[vdW-DF-C09] gallium phosphide: volume per atom = 20.7 Å3/atom; vs experimental value: volume = 20.24 Å³/atom (diffraction)
[PET-MAD-S 1.6 (machine-learned potential)] Nb4CN3 (Pmm2, No. 25): volume per atom = 10.9 Å3/atom